Q: What does BEEF-vdW give for Ti3NbCu2 (P4/mmm) (in the Ti3NbPd2 lattice)?
A: The density of states within about 0.2 eV of the Fermi level is 1.288 states/eV per atom, the spin polarisation near the Fermi level is 1.84 % and the largest spin moment on one atom is 0.764 μB.

Task: estimate the LDA result for B1 zinc(II) selenide (+1% (001) biaxial strain) (remark: without LO-TO splitting).
Answer: highest zone-center phonon frequency 110 cm⁻¹
When unstrained ZnSe (zinc blende, F-43m) is measured, the highest zone-centre phonon is 205 cm⁻¹ (powder, 300 K, Raman scattering).

Task: estimate the r²SCAN result for LaTiIr2Ga (I-4m2).
Answer: volume 19.3 Å³ per atom

Task: estimate the PET-OMat-S (machine-learned potential) result for MgCdSi2P4 (I-4).
Answer: bulk modulus 73 GPa

Q: What does r²SCAN+SOC give for Ba4AsP (P4/mmm)?
A: The volume is 39.0 Å³ per atom.

Task: estimate the HSE result for BaAu2SiTe3Se (Cm).
Answer: computed band gap 0.88 eV

Task: estimate the r²SCAN result for Cs2NaTa3O9 (P-3m1) (remark: doubtful).
Answer: hole mass (harmonic mean over directions) 1.518 m_e

Q: What does MS2 give for V4SnN2Se (P-6m2) (remark: doubtful: it includes the strain energy of another functional's geometry)?
A: The formation energy is -0.74 eV per atom.

Task: estimate the GGA-PBEsol result for antifluorite dicalcium silicide.
Answer: highest zone-centre vibration of the computed cell 240.3 cm⁻¹

Task: estimate the MACE-MPA-0 (machine-learned potential) result for ZnPt2In (Pmm2) (-0.5% (010) biaxial strain).
Answer: lowest optical phonon at the zone centre (negative if imaginary) 29.07 cm⁻¹

Q: What does GGA-PBEsol give for CsK2OCl (P4/mbm) (remark: doubtful)?
A: The mean electronic relative permittivity is 3.038 and the long-wavelength refractive index (mean over directions) is 1.743.

Task: estimate the GGA-PBEsol result for CuBC4N4 (P-43m) (-3% uniaxial strain along [001]).
Answer: computed band gap 3.27 eV